crystal, symmetry, functional, average volume per atom [Å3/atom], measured
TaLuO4, "Cmmm, No. 65", r2SCAN meta-GGA, 12.9, TaLuO4 (P2/c): volume 11.92 Å³/atom (diffraction)
NiPdGeSi, "Pmn2_1, No. 31", PET-OMat-S (machine-learned potential), 14.4, -
CsCl-type AgMg, -, DFT (PBE), 18.5, volume 16.85 Å³/atom (diffraction)
SnGeSTe, R3m, DFT (PBEsol), 24.9, -
TiO2 (anatase), -, DFT (PBE), 11.7, volume 11.36 Å³/atom (diffraction)
ordered Zn0.5Cd0.5, "C2/m, No. 12", MACE-MPA-0 (machine-learned potential), 19.7, -
Zn2PBr, R3m, PET-OMat-S+D3(BJ) (machine-learned potential), 23.3, -
VMn3O8, R-3m, PBE+D3(BJ), 10.9, -
MgZnGeO4, Imma, rigid-ion Morse (force field), 10.2, -
Ga2InAsSb2, "P3m1, No. 156", MACE-MPA-0 (machine-learned potential), 29.9, -
WV2O8, "P2, No. 3", LAK, 13.1, -
TlInS2-II, R-3m, DFT (PBEsol), 23.3, volume 23.39 Å³/atom (diffraction)
ordered MoS0.75Te0.25Se, "Pm, No. 6", DFT-LDA, 19.5, -
In3P2Sb, Imm2, CHGNet 0.3.0 (machine-learned potential), 29.1, -
InAl2Sc4YN8, "Pm, No. 6", DFT (PBEsol), 11.1, -
ZrSSe, "P3m1, No. 156", rev-vdW-DF2, 23.9, -
Sn3HfO8, "Immm, No. 71", DFT (PBE), 12.7, -
LaYO2I2, Imma, vdW-DF-cx, 24.6, -
ZrCdO3, "R32, No. 155", MACE-MPA-0 (machine-learned potential), 13.9, -
Ta2ScYO8, "P2, No. 3", DFT-LDA, 11.6, -
Nb2C, "P-3m1, No. 164", DFT (PBE), 14.1, -
Cu6HfFeSb4, I4mm, MACE-MPA-0 (machine-learned potential), 17.6, -
GeSn5N8, Pm, MACE-MPA-0 (machine-learned potential), 16.3, -
ordered InAs0.5Sb0.5, "P3m1, No. 156", r2SCAN+D3(BJ), 31.3, -